Compound  Symmetry  System  experiment  Theory  Remark  Result
MgHg3S3Se  #160  -  -  PET-OMat-S (machine-learned potential)  -  shear modulus (VRH average) 16.21 GPa; modulus of elasticity (Hill average) 43.68 GPa; elastic modulus C11 72.04 GPa; elastic modulus C12 39.03 GPa; elastic modulus C13 32.60 GPa; elastic modulus C33 77.07 GPa
FeCo3  #123  -  -  DFT-r2SCAN  -  net spin moment 2.02 μB/atom
ordered PbS0.4Se0.6  #12  -  -  LAK  -  calculated minimum direct band gap 1.194 eV
Si2P2O  #36  under biaxial strain of +1% in the (001) plane  -  DFT-PBE  -  conduction-band effective mass 0.47 m_e
Li2ZrN2  #164  -  -  DFT (LDA)  -  ⟨ε∞⟩ 7.689; isotropically averaged refractive index n(λ → ∞) 2.773; double refraction (ne − no) -0.628
AgInPCl  P3m1  +4.5% biaxial strain in the (10-10) plane, other dimensions held  -  DFT-PBE  -  softest optical mode frequency at q = 0 (negative if unstable) 33.72 cm-1
Co2Ni3Si10  R-3m  +1.5% uniaxial strain along [0001], other dimensions held  -  DFT-PBEsol  -  DOS within ~0.4 eV of EF 0.196 states/eV per atom; strain energy 2.665 meV atom⁻¹; uniaxial normal stress (compression negative) 4.460 GPa
ordered InSe0.5S0.5  #10  -  -  HSE06@PBE  -  calculated bandgap 0.98 eV
CoPtPd2Si4  #6  +0.75% uniaxial strain parallel to [001]  -  DFT-PBE  -  DOS within ~0.2 eV of EF 0.271 states/eV per atom; strain energy 0.421 meV atom⁻¹; uniaxial normal stress (compression negative) 1.240 GPa
WMo2S6  #156  -  -  PBE+D3(BJ)  -  directionally averaged hole effective mass (harmonic mean) 0.673 m_e
zinc-blende CdSe  #216  -  band gap 1.7 eV (sphalerite, 300 K, direct)  GW (G₀W₀@PBEsol)  -  calculated minimum direct band gap 1.215 eV
CaMg2Sb2  #164  in the unit cell of CaMg2Bi2  -  GW (G₀W₀@PBE)  -  calculated bandgap 1.56 eV
LiNa2SbI6  P4/m  -  -  PBE+D3(BJ)  -  enthalpy of formation -1.06 eV/atom
Ti3CN2  #164  under biaxial strain of +0.5% in the (0001) plane  -  DFT-PBE  -  cell length a 3.039 Å; lattice parameter c 7.384 Å; theoretical density 5.162 g/cm3; average nearest-neighbor distance 2.132 Å; minimum first-shell distance around C 2.137 Å; distance from carbon to the furthest atom in its first coordination sphere 2.137 Å
Ni3PdGeSi3  #6  -  -  PET-OMat-S (machine-learned potential)  -  softest optical mode frequency at q = 0 (negative if unstable) 119.7 cm-1
SnSiO3  #148  -  -  DFT-PBEsol  -  V/N 13.5 Å³ per atom
Ag3Cu3Sn2  #25  -  -  PET-MAD-S 1.6 (machine-learned potential)  -  enthalpy of formation 0.10 eV/atom
TaMoPt4Si6  #6  -  -  MACE-MPA-0 (machine-learned potential)  -  incompressibility 193 GPa
HfTi3O8  Cm  -  -  DFT-PBE  -  calculated bandgap 2.95 eV
wurtzite InSb  -  +2.4% uniaxial strain parallel to [11-20]  -  PET-OMat-S (machine-learned potential)  -  softest optical mode frequency at q = 0 (negative if unstable) 31.49 cm-1
rock-salt AgBr  Fm-3m  at 1.5 GPa  AgBr (Fm-3m) at ambient pressure: band gap 2.68 eV (0 K, indirect)  DFT (LDA)  -  calculated bandgap 0.38 eV
In2Al2SbAs3  #6  -  -  optB88-vdW  doubtful: it includes the strain energy of another functional's geometry  enthalpy of formation -0.30 eV/atom
Pt6GeSi2  #189  -1% uniaxial strain parallel to [11-20]  -  DFT-PBEsol  -  strain averaged over the two transverse directions 0.478 %
SnSi2CGe2  Cm  +1.2% biaxial strain in the (001) plane  -  DFT-PBE  -  strain energy 2.530 meV atom⁻¹; mean in-plane stress σ∥ (positive = tensile) 1.776 GPa
Se  #221  -  -  DFT-PBE  -  DOS within ~0.2 eV of EF 0.510 states/eV per atom; average Fermi velocity 15.69 10⁵ m/s
Au3Ag5  Pm  -  -  EAM (force field)  -  softest optical mode frequency at q = 0 (negative if unstable) 54.73 cm-1
PbSi7C8  #156  pressurized to 12 GPa  -  GFN1-xTB (tight binding)  -  V/N 11.3 Å³ per atom
HfNb2GeO8  Cm  -  -  DFT-PBE  -  enthalpy of formation -2.54 eV/atom
ZrVN2  #123  -  -  DFT-PBEsol  -  V/N 10.4 Å³ per atom
Mn4N  #221  -  ordered moment 3.53 μB (ε, for Mn, 300 K, corner site Mn I (0,0,0), neutron diffraction)  DFT-r2SCAN  -  DOS within ~0.2 eV of EF 0.817 states/eV per atom; spin polarisation of the electronic states near the Fermi level 39.05 %; largest on-site spin moment 3.432 μ_B
Fe2CoZn10  #42  -  -  DFT-PBE  -  net spin moment 0.44 μB/atom
tetragonal gamma-LiAlO2  -  -  formation enthalpy -1190 kJ/mol (298 K, Kubaschewski's thermochemical tables)  SevenNet-0+D3(BJ) (machine-learned potential)  -  enthalpy of formation -2.82 eV/atom